r2SCAN+U run on Cu2O(SO4) (copper oxysulfate) (P43212) finished: maximum atomic magnetic moment μ_max = 0.70 Bohr magnetons, magnetisation μ_0M = 0.00 T, E(lowest non-FM order) − E(FM) = -11 meV per magnetic atom; vs experiment: Cu2O(SO4) (monoclinic dolerophanite, C2/m): ordered moment 0.86 μB (for Cu, 1.5 K, neutron powder diffraction); CuS0.5O2.5 (alloy, C2/m): saturation moment per atom 0.0575 μB (along b, 1.5 K, neutron diffraction)
r²SCAN run on K4CdAsP (I4mm), (211) facet (remark: may be polar) finished: surface energy = 0.2 J/m^2